First-principles data

AgIO4 (space group I41/a); r2SCAN; volume 14.2 Å^3/atom; vs expt.: volume 14.51 Å³/atom (diffraction)
V4Pd2C3 (space group C2/m); LDA; G 129 GPa; E 330 GPa